Calculated properties

1. β-trisilicon tetranitride, -0.75% uniaxial strain along [11-20]: DFT (PBEsol) (remark: without LO-TO splitting) ω_max(Γ) 1044 1/cm [lab value: unstrained Si3N4 (P63/m): highest zone-centre phonon = 1047 cm⁻¹ (Raman)]
2. SrLaAsS (R3m), +1.8% shear strain between [11-20] and [0001]: MACE-MPA-0 (machine-learned potential) E_strained − E_unstrained 1.201 meV per atom, shearing stress (τ) 0.737 GPa
3. CsRbLi4BiSb (Pmm2), at 2 GPa: r2SCAN meta-GGA lowest optical phonon frequency at Γ (imaginary shown as negative) 42.80 1/cm
4. Mg₃Cd₃S₅Se (P3m1): DFT (PBEsol) heat of formation -1.00 eV atom⁻¹
5. ZrNb₂Si₂ (P4/mbm): HSE06 hybrid DFT electronic density of states near the Fermi level (within about 0.2 eV) 0.182 states/eV per atom, polycrystalline shear modulus in the Voigt-Reuss-Hill approximation 130.3 GPa, modulus of elasticity (Hill average) 317.8 GPa, elastic modulus C11 388.3 GPa, elastic modulus C12 91.92 GPa, elastic modulus C13 104.0 GPa
6. BaCa2O3 (Immm): MS1 atomic volume 17.3 Å3/atom
7. Ti₂FeH₂ (I4/mmm): HSE06 hybrid DFT atomic volume 9.2 Å3/atom
8. Rh₃Pd₃Zn₃InGa₂ (Cmm2): HSE06 hybrid DFT atomic volume 14.4 Å3/atom
9. Pd₂CuAl (Cmmm): DFT (PBEsol) (remark: without LO-TO splitting) ω_max(Γ) 282 1/cm
10. ZrCuSn (P6₃/mmc): DFT-LDA (remark: doubtful: it includes the strain energy of another functional's geometry) heat of formation -0.43 eV atom⁻¹
11. AgInSTe (I2₁2₁2₁): DFT (PBEsol) heat of formation -0.30 eV atom⁻¹
12. lithium zinc chloride (P4̄2m): PET-OMAD-S+D3(BJ) (machine-learned potential) heat of formation -1.61 eV atom⁻¹
13. YSc3S4 (Pm-3m): r2SCAN meta-GGA (remark: doubtful: it includes the strain energy of another functional's geometry) mixing energy relative to YS and ScS in the Fm3̄m structure 33.12 meV per atom
14. Al3VO4Cl4 (Fmm2): MACE-MPA-0+D3(BJ) (machine-learned potential) atomic volume 16.2 Å3/atom
15. YPt2Al3 (P6/mmm): DFT-LDA atomic volume 16.8 Å3/atom
16. AlIn₂GaPSb₃ (Pm): DFT (PBEsol) electronic density of states near the Fermi level (within about 0.4 eV) 0.124 states/eV per atom, polycrystalline shear modulus in the Voigt-Reuss-Hill approximation 23.42 GPa, modulus of elasticity (Hill average) 60.74 GPa, maximum phonon frequency at Γ (simulation cell) 345.9 1/cm, mixing energy relative to In₃GaPSb₃ and Al₃GaPSb₃ in the Amm2 structure 14.12 meV per atom, polycrystalline Poisson's ratio ν (Hill average) 0.297